Formula; Space group; observed; Theory; Volume [Å³ per atom]
Zn2IrBaGe; P4/mmm; -; DFT (r2SCAN); 22.7
Cu3As; Pmmn; Cu3As (P-3c1): volume = 13.48 Å³/atom (diffraction); DFT (r2SCAN); 12.8
IrPb2F8; C2/m; -; DFT (r2SCAN); 16.3
C6H22BiCl6N3O; P-1; volume = 11.29 Å³/atom (296 K, diffraction); r2SCAN+rVV10; 10.8
GaNiTi; P-6m2; GaNiTi (P-62m): volume = 14.08 Å³/atom (diffraction); DFT (r2SCAN); 13.8
Y2Tl2Te3Se; P3m1; -; r2SCAN+rVV10; 32.7
C16H13Br2NO; P21/m; -; r2SCAN+rVV10; 10.3
RbAgThTe3; Cmcm; -; r2SCAN+rVV10; 35.0
MoNb2Se4S2; R3m; -; r2SCAN+rVV10; 20.9
TaPd5Zn4; P4/mmm; -; DFT (r2SCAN); 14.3
PdTi10Sb5; I422; -; DFT (r2SCAN); 18.1
ScRu2RhC; P4/mmm; -; DFT (r2SCAN); 13.3
C15H18N4; P-1; -; r2SCAN+rVV10; 8.6
Zn4Pd2Sr3; C2/m; -; DFT (r2SCAN); 24.4
PbGeSbO6; P-31c; -; DFT (r2SCAN); 12.6
CuIr4La2P3; P-4m2; -; DFT (r2SCAN); 17.0